α-Ta2C in P-3m1 was studied in r2SCAN, where its incompressibility equals 273 GPa.

trigonal Bi2Sn2Te2S3 in P-3m1 was studied in r²SCAN+rVV10, where its incompressibility equals 37 GPa.

orthorhombic In3SbTe2 in Immm was studied in r²SCAN+rVV10, where its incompressibility equals 53 GPa.

Fe4CoAl2 in R-3m was studied in r2SCAN, where its incompressibility equals 156 GPa.

Within r²SCAN+U, monoclinic Ca2MnTaO6 in P2_1/m is found to have an incompressibility of 160 GPa.

Within r2SCAN, Mg2Cd3TeS4 in Cm is found to have an incompressibility of 54 GPa.

Cr2Re in Fd-3m was studied in r2SCAN, where its incompressibility equals 320 GPa.

orthorhombic Y4FeGe8 in Pmm2 was studied in r2SCAN, where its incompressibility equals 79 GPa.

Within r2SCAN, InSb is found to have an incompressibility of 43 GPa. Experimentally, InSb (F-43m) has a bulk modulus of 46.9 GPa (298 K, adiabatic).

hexagonal Ag3Ga in P-6m2 was studied in r2SCAN, where its incompressibility equals 98 GPa.

orthorhombic HfCrSi in Pnma was studied in r2SCAN, where its incompressibility equals 134 GPa.

rhombohedral MgVO2 in R-3m was studied in r²SCAN+U, where its incompressibility equals 175 GPa.

Within r2SCAN, V3S in I-42m is found to have an incompressibility of 213 GPa.

cubic Sc12Co6Ga in Im-3 was studied in r2SCAN, where its incompressibility equals 76 GPa.

Within r2SCAN, Li3Pd2H4 in C2/m is found to have an incompressibility of 47 GPa.

cubic TaMnCo4 in F-43m was studied in r2SCAN, where its incompressibility equals 197 GPa.

orthorhombic Al2Se2S in Imm2 was studied in r2SCAN, where its incompressibility equals 32 GPa.

Within r²SCAN+rVV10, monoclinic CuCdGaS3 in Cm is found to have an incompressibility of 78 GPa.

Within r2SCAN, orthorhombic K2SO4 in Pnma is found to have an incompressibility of 35 GPa.

Within PBEsol, AlB2-type YB2 is found to have an incompressibility of 173 GPa.

rhombohedral Bi2MgTiO6 in R3 was studied in r2SCAN, where its incompressibility equals 99 GPa.

Within r2SCAN, cubic NiH in Fm-3m is found to have an incompressibility of 218 GPa. When it is measured, the bulk modulus is 191 GPa (gamma2, fcc metal lattice with octahedral H (rocksalt), powder, 300 K, x-ray diffraction equation of state).

monoclinic Ag3CoF6 in P2_1/c was studied in r²SCAN+U, where its incompressibility equals 63 GPa.

Rb2Te2 in P-62m was studied in r²SCAN+rVV10, where its incompressibility equals 14 GPa.